Calculated properties

## defect chalcopyrite cadmium gallium selenide, -0.75% (110) biaxial strain
r2SCAN results
lattice constant c: 10.73 Å
density: 5.210 g/cm³
mean distance to the nearest neighbour: 2.451 Å
shortest distance from Cd to its first shell of neighbours: 2.651 Å
longest distance from Cd to its first shell of neighbours: 2.658 Å
strain normal to the (110) plane: 0.538 %
experimental value: unstrained CdGa2Se4 (defect chalcopyrite, I-4): a = 5.73, c = 10.7 Å (298 K); unstrained CdGa2Se4 (thiogallate type (defect chalcopyrite), I-4): density 5.34 g/cm³

## hafnium germanide (Hf5Ge3) (P63/mcm), -0.5% (10-10) biaxial strain
r2SCAN results
lattice constant c: 5.494 Å
density: 12.30 g/cm³
mean distance to the nearest neighbour: 2.720 Å
shortest distance from Hf to its first shell of neighbours: 2.707 Å
longest distance from Hf to its first shell of neighbours: 3.495 Å
strain normal to the (10-10) plane: 0.323 %
experimental value: unstrained Hf5Ge3 (P63/mcm): c = 5.542 Å (polycrystal, powder X-ray diffraction)

## rhodium telluride (Rh3Te8) (R-3), -2.25% [1-100] uniaxial strain
PBEsol results
lattice constant c: 10.98 Å
density: 8.521 g/cm³
mean distance to the nearest neighbour: 2.631 Å
shortest distance from Te to its first shell of neighbours: 2.621 Å
longest distance from Te to its first shell of neighbours: 2.891 Å
mean transverse strain: 0.618 %

## ordered Cd0.6Zn0.4S (R3m), -1% [11-20] uniaxial strain
PBE results
lattice constant c: 50.19 Å
density: 4.427 g/cm³
mean distance to the nearest neighbour: 2.449 Å
shortest distance from Zn to its first shell of neighbours: 2.346 Å
longest distance from Zn to its first shell of neighbours: 2.443 Å
mean transverse strain: 0.317 %

## KNbO3 (P4mm), +0.8% uniaxial strain along [100]
PBEsol results
lattice constant c: 4.046 Å
density: 4.653 g/cm³
mean distance to the nearest neighbour: 2.101 Å
shortest distance from K to its first shell of neighbours: 2.777 Å
longest distance from K to its first shell of neighbours: 2.912 Å
mean transverse strain: -0.226 %
experimental value: unstrained KNbO3 (P4mm): a = 3.996, c = 4.063 Å (diffraction); unstrained KNbO3 (orthorhombic, Amm2): density 4.617 g/cm³

## silver cerium arsenide (Ag2CeAs2) (P-3m1), -0.5% (10-10) biaxial strain
PBE results
lattice constant c: 6.796 Å
density: 7.547 g/cm³
mean distance to the nearest neighbour: 2.739 Å
shortest distance from As to its first shell of neighbours: 2.688 Å
longest distance from As to its first shell of neighbours: 2.952 Å
strain normal to the (10-10) plane: 0.404 %

## Li3Bi (P63/mmc), +2.4% uniaxial strain along [11-20]
PBEsol results
lattice constant c: 8.425 Å
density: 4.563 g/cm³
mean distance to the nearest neighbour: 2.741 Å
shortest distance from Li to its first shell of neighbours: 2.740 Å
longest distance from Li to its first shell of neighbours: 3.145 Å
mean transverse strain: -0.250 %
experimental value: unstrained Li3Bi (cubic, Fm-3m): density 5.03 g/cm³ (X-ray)

## barium strontium ruthenium oxide (BaSr2Ru3O9) (P4/mmm), +0.8% (100) biaxial strain
PBEsol results
lattice constant c: 11.88 Å
density: 6.829 g/cm³
mean distance to the nearest neighbour: 2.123 Å
shortest distance from Ru to its first shell of neighbours: 1.952 Å
longest distance from Ru to its first shell of neighbours: 2.014 Å
strain normal to the (100) plane: -0.683 %

## Cd4Hg4Te7Se (P3m1), +2.4% biaxial strain in the (10-10) plane
PBEsol results
lattice constant c: 7.656 Å
density: 6.698 g/cm³
mean distance to the nearest neighbour: 2.781 Å
shortest distance from Se to its first shell of neighbours: 2.683 Å
longest distance from Se to its first shell of neighbours: 2.716 Å
strain normal to the (10-10) plane: -2.467 %

## Au2In intermetallic (P63/mmc), external pressure of 2.5 GPa
PBE results
remark: doubtful
lattice constant c: 5.773 Å

## Tl3AsS3 (R3m), +1% (11-20) biaxial strain
PBEsol results
lattice constant c: 7.044 Å
density: 7.163 g/cm³
mean distance to the nearest neighbour: 2.582 Å
shortest distance from As to its first shell of neighbours: 2.270 Å
longest distance from As to its first shell of neighbours: 2.274 Å
strain normal to the (11-20) plane: -0.795 %
experimental value: unstrained Tl3AsS3 (R3m): a = 9.57, c = 6.991 Å (diffraction); unstrained Tl3AsS3 (ellisite, R3m): density 7.04 g/cm³ (X-ray density, X-ray diffraction)

## orthorhombic CaCl2 (Pnnm)
PBEsol results
lattice constant c: 4.130 Å
mean distance to the nearest neighbour: 2.717 Å
experimental value: a = 6.261, b = 6.429, c = 4.167 Å (298 K, X-ray powder diffraction, on the paper's own axes)